Al2NP [#115]; GGA-PBE; C44 86.48 GPa
ordered Ti3In0.5Al0.5C [#123]; PET-OMAD-S (machine-learned potential); C44 71.99 GPa
ordered InGa0.5Al0.5O3 [#146]; SevenNet-l3i5 (machine-learned potential); C44 68.18 GPa; ν (Hill average) 0.293; v_L (polycrystal) 6.465 km s⁻¹; S-wave velocity of the polycrystalline material 3.497 km s⁻¹; Debye temperature derived from elastic moduli 522.0 K
wurtzite InSb; GGA-PBEsol (remark: doubtful); C44 16.12 GPa; ν (Hill average) 0.311; Vickers hardness H_V from an empirical formula 2.826 GPa; v_L (polycrystal) 3.493 km s⁻¹; S-wave velocity of the polycrystalline material 1.830 km s⁻¹; Debye temperature derived from elastic moduli 186.0 K; vs measured: InSb (F-43m): Knoop hardness 220 kgf/mm² (25 g load, orientation-dependent), longitudinal speed of sound 3.7 km/s, transverse speed of sound 1.91 km/s (293 K), Debye temperature 202 K; InSb (sphalerite, F-43m): Poisson's ratio 0.27
CrN8W7 [#156]; SevenNet-l3i5 (machine-learned potential); C44 110.5 GPa; ν (Hill average) 0.255; v_L (polycrystal) 5.043 km s⁻¹; S-wave velocity of the polycrystalline material 2.891 km s⁻¹; Debye temperature derived from elastic moduli 443.1 K
CrFeNi2P2 [#189]; PET-OMat-S (machine-learned potential); C44 94.09 GPa
MoN2Ta [#156]; PET-OMAD-S (machine-learned potential); C44 36.86 GPa
face-centered cubic Rh; LAK; C44 161.3 GPa; ν (Hill average) 0.251; v_L (polycrystal) 5.847 km s⁻¹; S-wave velocity of the polycrystalline material 3.373 km s⁻¹; Debye temperature derived from elastic moduli 456.9 K; vs measured: C44 184.1 GPa (single crystal, 300 K), Poisson's ratio 0.26 (fcc, 298 K, annealed), longitudinal speed of sound 6 km/s, transverse speed of sound 3470 m/s, Debye temperature 480 K (0 K)
CuPt-ordered GaP0.5As0.5; GFN1-xTB (tight binding); C44 30.41 GPa; ν (Hill average) 0.273; Vickers hardness H_V from an empirical formula 5.074 GPa; v_L (polycrystal) 4.950 km s⁻¹; S-wave velocity of the polycrystalline material 2.764 km s⁻¹; Debye temperature derived from elastic moduli 321.4 K
In3Mg [#221]; GGA-PBE; C44 8.27 GPa; ν (Hill average) 0.415; v_L (polycrystal) 2.743 km s⁻¹; S-wave velocity of the polycrystalline material 1.043 km s⁻¹; Debye temperature derived from elastic moduli 118.9 K
ordered CuRuAs0.5Sb0.5 [#99]; PET-OMat-S (machine-learned potential); C44 14.81 GPa
Mg6S3SeTe2 [#156]; PET-OMat-S (machine-learned potential); C44 11.24 GPa